Computed values

Experimentally, LuNiO3 (Pnma) has an ordered moment of 1.4 μB (for Ni, the larger of two Ni sites' moments, at 2 K, by neutron diffraction, on a powder). We ran r²SCAN on LuNiO3 [Pnma] (+2.25% shear strain between [010] and [100]) and found that its density of states within about 0.4 eV of the Fermi level is 0.136 states/eV per atom, its spin polarisation near the Fermi level is 98.85 %, its largest spin moment on one atom is 0.966 μB, its energy relative to the unstrained cell is 1.809 meV/atom and its shear stress is 2.534 GPa.

When InNaSe2 [I-42d] is calculated with TM (remark: doubtful: it relaxed to a cell whose proportions differ from the given one's by over 8%), the formation energy is -0.81 eV/atom.

We ran r²SCAN on RhMgSr2O6 [R-3] and found that its lattice constant a is 5.560 Å, its lattice constant c is 13.54 Å, its density is 5.474 g/cm³ and its mean distance to the nearest neighbour is 2.072 Å.

We ran BEEF-vdW on Mn4AuC2As [P-6m2] (remark: doubtful) and found that its density of states within about 0.2 eV of the Fermi level is 0.457 states/eV per atom.

We ran rev-vdW-DF2 on TeCl4 [I41/amd] (remark: doubtful: two programs disagree under rev-vdW-DF2) and found that its electron effective mass is 1.18 m_e.

When Ti5Ru3 [P4/mmm] is calculated with r²SCAN, the density of states within about 0.2 eV of the Fermi level is 0.678 states/eV per atom.

We ran HISS on NpRu2Ge2 [I4/mmm] and found that its density of states within about 0.2 eV of the Fermi level is 0.341 states/eV per atom, its spin polarisation near the Fermi level is 11.33 % and its largest spin moment on one atom is 3.834 μB.

We ran HSE06 on Li3YBi2 [P-3m1] and found that its density of states within about 0.2 eV of the Fermi level is 0.035 states/eV per atom.

We ran PET-OMat-S (machine-learned potential) on Nb3W4Mo [P4/mmm] and found that its volume is 16.8 Å³/atom.

We ran HSE06 on Pt3Fe4Mn [Pmm2] (remark: not the ground state; doubtful: the cell isn't fully relaxed) and found that its formation energy is -0.41 eV/atom.

We ran HSE06 on ScCa2O3F [P4/nmm] (lattice fixed to that of Sr2ScO3F) and found that its calculated smallest direct gap is 4.804 eV.

When HgZn2CdSe4 [I-4] is calculated with PBEsol, the formation energy is -0.52 eV/atom.